[LDA] MoSeO4 (P2/m), under an applied pressure of 2.5 GPa: magnetic moment = 0.00 μB per atom
[GGA-PBE] CuPt-ordered Ga0.5Al0.5As, +3% uniaxial strain parallel to [0001]: volume = 24.2 A^3/atom
[SevenNet-0 (machine-learned potential)] LuScTa2O8 (Cm): E_form = -3.18 eV/atom
[r2SCAN+rVV10] MnAuSb (P4/nmm), at the lattice parameters of LiAuSb: calculated energy gap = 0.00 eV
[GGA-PBEsol] SnO2 (P6222): lowest optical phonon frequency at Γ (imaginary shown as negative) = -93.83 cm⁻¹, ε∞ (isotropic average) = 3.055; vs experiment: SnO2 (P42/mnm): electronic permittivity = 4.1 (approximate value)
[GGA-PBE] ReSeS, sheet: mean distance to the closest neighbouring atom = 2.453 Å, out-of-plane distance between the outermost atoms = 3.499 Å, unit cell dimension a = 5.533 Å, avg. NN distance at the Re site (6 neighbors) = 2.485 Å
[GGA-PBEsol] YLuAl2O6 (P-3m1), +2% biaxial strain in the (10-10) plane: volume = 11.7 A^3/atom
[MACE-MPA-0 (machine-learned potential)] ordered WGe0.5Si1.5 (I41md), +1% uniaxial strain parallel to [001]: volume = 14.0 A^3/atom
[GGA-PBE] HfS (P63mc): E_form = -1.00 eV/atom
[PET-MAD-S 1.6+D3(BJ) (machine-learned potential)] YLuO3 (R3c), +0.75% uniaxial strain along [11-20]: energy relative to the unstrained structure = 0.468 meV atom⁻¹, axial stress under uniaxial loading (tensile positive) = 1.448 GPa
[RPBE] Mn3Ge (Pm-3m): mean density of states in a window of roughly ±0.2 eV centred on EF = 1.311 states/eV per atom, spin polarization around the Fermi energy = -6.65 %, largest on-site spin moment = 2.049 μ_B; vs experiment: Mn3Ge (P63/mmc): ordered moment = 2.5 μB (for Mn, roughly, at 100 K, by neutron diffraction, on a powder)
[PET-MAD-S 1.6 (machine-learned potential)] Ru2B3 (P63/mmc), (0001) plane strained biaxially by -0.5%: volume = 9.3 A^3/atom; vs experiment: unstrained Ru2B3 (P63/mmc): volume = 9.36 Å³/atom (diffraction)
[MACE-MPA-0 (machine-learned potential)] MgCdZn2O4 (Cm), (001) plane strained biaxially by -1%: energy relative to the unstrained structure = 1.102 meV atom⁻¹, average of the two in-plane principal stresses (tension taken as positive) = -1.333 GPa
[PBE+D3] demicheleite-(Cl) (BiSCl) (Pnma), +3% uniaxial strain parallel to [010]: calculated smallest direct gap = 1.734 eV; vs experiment: unstrained BiSCl (Pnma): band gap = 1.9 eV (powder)
[PET-MAD-S 1.6 (machine-learned potential)] PdMoS4 (Imma) (remark: without LO-TO splitting): ω_max(Γ) = 371 cm⁻¹
[LDA] VMoSe2Te2 (P3m1): mean density of states in a window of roughly ±0.2 eV centred on EF = 0.428 states/eV per atom, spin polarization around the Fermi energy = -19.04 %, largest on-site spin moment = 0.562 μ_B